DFT results

When Bi substituting for Mo (BiMo) in tantalum tungsten molybdenum selenide TaWMo2Se8 (P-6m2, #187) (1 in 6) is calculated with MACE-MPA-0 (machine-learned potential) (remark: doubtful: it includes the strain energy of another functional's geometry), the substitution energy is 4.44 eV.
We ran MGGAC on Sb substituting for N (SbN) in Ga4NPAs2 (Pmm2, #25) (1 in 4) (remark: doubtful: the average over energy may be far from the value at the Fermi level itself, and can even change the other way) and found that its density of states within about 0.4 eV of the Fermi level is 0.011 states/eV per atom.
We ran r²SCAN on Ge substituting for Pd (Ge_Pd) in intermetallic VPd3 (Pm-3m, #221) (1 in 24) and found that its largest spin moment on one atom is 1.920 μB.
When a neutral Sb antisite on the Y site (SbY) (next to 1 Ge, 2 Sb and 3 Se) in Y6Ge2SbSe3 (P-1, #2) (36-atom cell, from the pure elements) is calculated with r²SCAN+D3(BJ), the formation energy is 3.56 eV.
When Pt substituting for Cu (PtCu) in B2 PdCu (Pm-3m, #221) (1 in 16) is calculated with MS1 (remark: doubtful), the density of states within about 0.4 eV of the Fermi level is 0.980 states/eV per atom.
We ran LDA on a neutral Al antisite on the W site (AlW) in intermetallic WCrFeAl (F-43m, #216) (32-atom cell) and found that its density of states within about 0.4 eV of the Fermi level is 0.982 states/eV per atom, its spin polarisation near the Fermi level is -41.32 %, its net spin moment of the cell is 10.69 μB and its largest spin moment on one atom is 1.316 μB.
When the (100) surface of FrLiZnPo2 (I-4m2) (9.1 Å film) is calculated with r²SCAN, the electron affinity is 3.06 eV.
When CaP2O4H4 (C2/c, #15) is calculated with r²SCAN+D3(BJ), the theoretical widest gap near the Fermi level is 6.087 eV and the theoretical gap between filled and empty levels is 6.087 eV.
We ran r²SCAN on Ti substituting for vanadium (Ti_V) in rubidium lithium vanadium fluoride Rb2LiVF6 (Fm-3m, #225) (1 in 4) and found that its spin polarisation near the Fermi level is 37.17 %, its net spin moment of the cell is 6.711 μB and its largest spin moment on one atom is 2.073 μB.
We ran SCAN+rVV10 on the (100) face of lead mercury sulfide Pb2HgS3 (C2/m, #12) (6.0 Å film) and found that its theoretical smallest direct gap is 0.401 eV.
We ran r²SCAN on neutral Ni in an interstitial position (Ni_i) in 6H-perovskite Ba3CaRu2O9 (30-atom cell, from the pure elements) (remark: not the ground state) and found that its formation energy is 1.38 eV.
When OsCl4 (Cmmm) is calculated with r²SCAN+D3(BJ), the lattice constant a is 7.965 Å, the lattice constant b is 8.291 Å and the lattice constant c is 3.586 Å. Experiment gives it a = 7.929, b = 8.326, c = 3.56 Å (experimental cell quoted from Inorg. Chem. 16, on the paper's own axes).
We ran r²SCAN+D3(BJ) on the intermetallic InBi (100) surface (P4/nmm, #129) (4.9 Å film) (remark: doubtful) and found that its density of states within about 0.2 eV of the Fermi level is 0.199 states/eV per atom.
When the (100) surface of LuInO3 (Pnma) (11.4 Å film) is calculated with r²SCAN, the electron affinity is 3.84 eV.
We ran PBEsol on a neutral Pt antisite on the Ni site (PtNi) (site 4 of 4) in intermetallic Mn2PtNi9 (Cmmm, #65) (24-atom cell, from the pure elements) and found that its formation energy is -0.06 eV.
When the intermetallic NbNi3 (0001) surface (P6_3/mmc, #194) (4.3 Å film) is calculated with HSE06, the work function is 4.82 eV.
When the (100) surface of GdMn2Si2 (I4/mmm) (5.8 Å film) is calculated with HSE06 (remark: doubtful), the work function is 4.03 eV.
We ran HLE17 on the neutral F vacancy (VF) (site 2 of 3) in manganese zinc fluoride Mn3ZnF8 (C222, #21) (36-atom cell) (remark: not the ground state) and found that its net spin moment of the cell is 43.99 μB and its largest spin moment on one atom is 4.728 μB.
When CsKLiAlH6 (F-43m) is calculated with HSE06, the hole mass (harmonic mean over directions) is 0.687 m_e, the shear modulus (Hill average) is 13.86 GPa, the Young's modulus (Hill average) is 35.72 GPa, the highest zone-centre vibration of the computed cell is 1422 cm⁻¹, the Poisson's ratio (Hill average) is 0.288 and the longitudinal speed of sound in a polycrystal is 4.235 km/s.
When C substituting for Si (CSi) in hafnium tungsten silicide HfWSi (Pnma, #62) (1 in 8) is calculated with SCAN+rVV10, the density of states within about 0.4 eV of the Fermi level is 0.380 states/eV per atom.
We ran HSE06 on the rubidium platinum sulfide Rb2Pt3S4 (Fmmm, #69) and found that its theoretical widest gap near the Fermi level is 2.425 eV and its theoretical gap between filled and empty levels is 2.425 eV.
We ran HSE06+D3(BJ) on P substituting for S (PS) (next to 2 Sc and 1 Ta) in scandium tantalum sulfide ScTaS4 (P2/m, #10) (1 in 16) and found that its theoretical widest gap near the Fermi level is 0.276 eV and its theoretical gap between filled and empty levels is 0.000 eV.
We ran PBEsol on Ga substituting for Ti (GaTi) in L12 TiPd3 (1 in 8) and found that its substitution energy is 0.21 eV.
When the neutral B vacancy (VB) in Na2B2Se7 (P-1, #2) (44-atom cell) is calculated with LDA, the net spin moment of the cell is 1 μB and the largest spin moment on one atom is 0.491 μB.